First-principles data

When Rb2TeI6 (Fm-3m) is calculated with r2SCAN50, the average volume per atom is 43.7 Å3/atom. When ordered Zr₂Sn₀.₅Ge₀.₅ (Imma) is calculated with LDA, the average volume per atom is 20.4 Å3/atom. We ran PET-OMat-S (machine-learned potential) on MgSc₂SnN₄ (I4̄2m) and found that its average volume per atom is 14.6 Å3/atom. When CsAuF6 (R-3m) (+0.5% biaxial strain in the (0001) plane) is calculated with HSE, the unit-cell parameter a is 8.224 Å, the c lattice constant is 8.173 Å, the calculated density is 4.619 g cm⁻³, the nearest-neighbor distance averaged over all atoms is 2.062 Å, the shortest center-to-vertex distance in the Au coordination polyhedron is 1.895 Å and the longest Au–X distance (X = first-shell neighbor) is 1.895 Å. When BaSbBi (Cmmm) (P = 4.5 GPa) is calculated with r2SCAN+rVV10 (remark: doubtful), the density of electronic states g(E) within roughly 0.2 eV on either side of the Fermi level is 0.314 states/eV per atom. When FeTaO₄ (F222) is calculated with r²SCAN (remark: doubtful), the average electron effective mass is 9.33 m0. When ZrSn₂S₃Se₃ (P3m1) (+0.75% axial strain in the [112̄0] direction) is calculated with PET-MAD-S 1.6+D3(BJ) (machine-learned potential), the frequency of the lowest Γ-point optical mode (negative values denote imaginary frequencies) is 21.98 1/cm. When Cs₂AgAs (Cmcm) ((001) plane strained biaxially by +4.5%, remaining dimensions unchanged) is calculated with r²SCAN (remark: doubtful), the ε∞ (isotropic average) is 5.974 and the direction-averaged n(0) is 2.444. When Al4CO4 (Cmc21) (+2.25% uniaxial strain along [001], other dimensions held) is calculated with r²SCAN, the frequency of the lowest Γ-point optical mode (negative values denote imaginary frequencies) is 160.4 1/cm. We ran PET-OMat-S (machine-learned potential) on ε-Ti₂N (-0.75% axial strain in the [110] direction) and found that its average volume per atom is 12.4 Å3/atom. In the lab, unstrained Ti2N (P42/mnm) shows a volume of 12.37 Å³/atom (diffraction). When B1 PbS (under uniaxial strain of +1% in the [110] direction, other dimensions fixed) is calculated with optB88-vdW, the E_strain is 0.764 meV per atom and the axial stress under uniaxial loading (tensile positive) is 0.864 GPa. We ran r2SCAN+D3(BJ) on Lu₂ZrN₂ (R3̄m) and found that its frequency of the lowest Γ-point optical mode (negative values denote imaginary frequencies) is 80.21 1/cm. We ran r²SCAN on Ti₂Sn₂O₇ (C2/m) and found that its average volume per atom is 14.4 Å3/atom. When Ca₂ZnAuN (P4/mmm) is calculated with HSE, the formation energy per atom is -0.51 eV/atom. When K2NaYI6 (R3) is calculated with GW (G0W0@r2SCAN), the theoretical band gap Eg is 5.89 eV. When ordered VGe₀.₅Sn₀.₅ (Pmm2) is calculated with rev-vdW-DF2, the theoretical band gap Eg is 0.00 eV.